Calculated properties

## PbCd(BO₃)₂ in R3̄
r2SCAN+rVV10 results
volume: 11.2 Å^3/atom

## CoCuAl3 in C2/m
DFT-r2SCAN results
volume: 13.9 Å^3/atom

## MnAl2CrN4 in I-4
DFT-r2SCAN results
volume: 11.0 Å^3/atom

## Cu2InGaO4 in P-3m1
DFT-r2SCAN results
volume: 12.3 Å^3/atom

## NaCl-type gallium monoarsenide
DFT-r2SCAN results
volume: 18.9 Å^3/atom
experimental value: GaAs (F-43m): volume = 22.59 Å³/atom (diffraction)

## LaAc3Al4O12 in Im-3m
DFT-HSE06 results
volume: 11.2 Å^3/atom

## GeSb₄As₃ in R3m
DFT-r2SCAN results
volume: 26.7 Å^3/atom

## LiMnAu in P4/nmm
DFT-r2SCAN results
volume: 15.5 Å^3/atom

## SrTaNbO₄ in Pmc2₁
DFT-r2SCAN results
volume: 13.4 Å^3/atom

## Na₃LiPd₂H₁₂ in P4̄m2
r2SCAN+rVV10 results
volume: 9.9 Å^3/atom

## AuBi2 in I4/mmm
optB86b-vdW results
volume: 26.1 Å^3/atom

## silicon ditelluride in Ibam
DFT-HSE06 results
volume: 40.5 Å^3/atom

## CaScAuB₃C₃Bi in R3
r2SCANh results
volume: 15.9 Å^3/atom

## CsMgH₃ in R3̄m
DFT-r2SCAN results
volume: 16.6 Å^3/atom

## Nb₃W in Fm3̄m
DFT-r2SCAN results
volume: 17.4 Å^3/atom

## SmNi₂B₂C in I4/mmm
DFT-r2SCAN results
volume: 11.0 Å^3/atom